Calculated properties

At the GGA-PBEsol level, cubic ReSTe (F-43m) shows a volume of 21.0 Å³ per atom. As measured, ReSTe (F-43m) has a volume of 21.19 Å³/atom (diffraction).